Computed values

Task: estimate the SevenNet-0 (machine-learned potential) result for Sr3CaO4 [Pm-3m].
Answer: formation energy -2.79 eV per atom

Task: estimate the PET-OMat-S (machine-learned potential) result for hexagonal GdGa₂ [#191].
Answer: formation energy -0.66 eV per atom
In the lab, it shows a formation enthalpy of -218.4 kJ/mol (high-temperature direct synthesis calorimetry).

Q: What does DFT (PBEsol) give for Mo10B4AsP [I422]?
A: The formation energy is -0.41 eV per atom.

Task: estimate the optB88-vdW result for TiHfTaSe6 [Cm] (remark: doubtful: it includes the strain energy of another functional's geometry).
Answer: formation energy -1.14 eV per atom

Task: estimate the SG4 result for orthorhombic Sc₄Cu₃Ag₃ [#38].
Answer: formation energy -0.22 eV per atom

Q: What does PET-OMAD-S+D3(BJ) (machine-learned potential) give for rhombohedral HfPt₂S₆ [#148] (remark: doubtful: it relaxed to a cell whose proportions differ from the given one's by over 8%)?
A: The formation energy is -0.83 eV per atom.

Task: estimate the DFT (PBEsol) result for tetragonal Zr₄NbZn₃ [#123].
Answer: formation energy -0.20 eV per atom

Q: What does DFT (r2SCAN) give for BaMgY2O5 [Immm]?
A: The formation energy is -3.49 eV per atom.

Q: What does DFT-LDA give for Zr6TiBi2 [P-62m]?
A: The formation energy is -0.30 eV per atom.

Task: estimate the BEEF-vdW result for MnNi3Sn8 [P422] (remark: doubtful: it includes the strain energy of another functional's geometry).
Answer: formation energy -0.06 eV per atom

Q: What does AM05 give for tetragonal TaNb₂Mn₃ [#123] (remark: doubtful: it includes the strain energy of another functional's geometry)?
A: The formation energy is -0.18 eV per atom.

Task: estimate the SevenNet-0 (machine-learned potential) result for tetragonal LaBiO₄ [#88].
Answer: formation energy -2.01 eV per atom

Task: estimate the DFT-LDA result for trigonal BaMg₂PNO₈ [#143].
Answer: formation energy -2.34 eV per atom

Task: estimate the hybrid DFT (HSE06) result for monoclinic CoNiInSb [#4] (remark: doubtful: it includes the strain energy of another functional's geometry).
Answer: formation energy 0.17 eV per atom

Task: estimate the PET-OMat-S+D3(BJ) (machine-learned potential) result for monoclinic Ga₈SeS₇ [#8].
Answer: formation energy -0.70 eV per atom

Task: estimate the DFT (PBEsol) result for ScMoO4F [C2/m].
Answer: formation energy -2.78 eV per atom

Task: estimate the DFT (PBEsol) result for Sn2Te5 [C2/m].
Answer: formation energy -0.09 eV per atom

Task: estimate the DFT (PBEsol) result for tetragonal TiW₂ [#139].
Answer: formation energy -0.06 eV per atom

Q: What does PET-OMat-S (machine-learned potential) give for trigonal NaCu₄Se₂S₂ [#156]?
A: The formation energy is -0.33 eV per atom.

Task: estimate the DFT-LDA result for orthorhombic HfCoGe [#62] (remark: doubtful: it includes the strain energy of another functional's geometry).
Answer: formation energy -0.77 eV per atom

Task: estimate the hybrid DFT (HSE06) result for trigonal YScSb₂ [#164] (remark: doubtful: it includes the strain energy of another functional's geometry).
Answer: formation energy -1.23 eV per atom

Task: estimate the DFT (PBEsol) result for orthorhombic TaNb₂ [#65].
Answer: formation energy 0.00 eV per atom

Task: estimate the DFT (PBEsol) result for monoclinic Ba₂Ag₅BiS₆ [#12].
Answer: formation energy -0.76 eV per atom

Q: What does DFT (PBEsol) give for triclinic InGa₃Al₄SbAs₇ [#1]?
A: The formation energy is -0.30 eV per atom.

Q: What does DFT (PBEsol) give for trigonal Ta₂W₉Mo [#164]?
A: The formation energy is -0.07 eV per atom.

Q: What does DFT (r2SCAN) give for tetragonal CoPt₃ [#139]?
A: The formation energy is -0.10 eV per atom.

Q: What does WC give for tetragonal RbMnCl₃ [#127] (remark: not the ground state; doubtful: it includes the strain energy of another functional's geometry)?
A: The formation energy is -1.44 eV per atom.
In the lab, RbMnCl3 (hexagonal, hexagonal BaTiO3 type, P63/mmc) shows a formation enthalpy of -224.7 kcal/mol (298 K, solution calorimetry).

Q: What does r2SCAN+D3(BJ) give for tetragonal CaZn₁₁ [#141] (remark: doubtful: it includes the strain energy of another functional's geometry)?
A: The formation energy is -0.20 eV per atom.

Q: What does PBEsol+D3(BJ) give for monoclinic RbSnCl₂I [#11] (remark: doubtful: it includes the strain energy of another functional's geometry)?
A: The formation energy is -1.42 eV per atom.

Q: What does r2SCAN+SOC give for Na6CdGe2 [C2/m]?
A: The formation energy is -0.15 eV per atom.

Q: What does DFT (PBEsol) give for trigonal Ni₂ZnAl₂ [#164]?
A: The formation energy is -0.44 eV per atom.

Task: estimate the DFT (PBEsol) result for hexagonal Mo₃Ru₅ [#187].
Answer: formation energy 0.06 eV per atom